DFT results

| crystal | space group | case | experimental value | functional | remark | volume [Å³/atom] |
|---|---|---|---|---|---|---|
| K2TiBr4I2 | C2/m | under an applied pressure of 3 GPa | - | HSE06 | - | 30.2 |
| InScB2N4 | P3m1 | - | - | LDA | - | 9.8 |
| Sr2Ni4Mg3Zn3 | Cmmm | - | - | r2SCAN | - | 18.1 |
| Hf3NbCN2 | Imm2 | -0.5% uniaxial strain along [001] | - | PET-OMAD-S (machine-learned potential) | - | 12.9 |
| Ag2Al2STe3 | Pc | P1 configuration, 42% heteroatomic pairs | - | r2SCAN | - | 28.1 |
| HfMnPd6 | P4/mmm | - | - | PBEsol | - | 14.9 |
| HfTaTeSSe2 | Pm | biaxially strained by -1.2% in the (001) plane | - | r²SCAN+rVV10 | - | 23.6 |
| TaTi3Si4C8 | R3m | at 2 GPa | - | HSE06 | - | 11.7 |
| vanadium(II) oxide (VO) | F-43m | - | VO (Fm-3m): volume 8.57 Å³/atom (diffraction) | HSE06 | not the ground state | 12.0 |
| RuIrNi3Al5 | P1 | - | - | r2SCAN | - | 13.5 |
| PdGa6 | P4/mmm | - | - | r2SCAN | - | 17.8 |
| Pt3Ni3Cd2 | Pmmm | - | - | SevenNet-0 (machine-learned potential) | - | 14.8 |
| Mg2PbGeO4 | Cm | - | - | PBEsol | - | 13.1 |
| GeO2 | Pnma | - | GeO2 (P42/mnm): volume 9.26 Å³/atom (diffraction) | r2SCAN | - | 10.1 |
| Ca2SnPbAsP | P4mm | biaxially strained by +2% in the (001) plane | - | PET-OMat-S (machine-learned potential) | - | 28.9 |
| CdHgSSe | I-4m2 | - | - | LDA | - | 26.4 |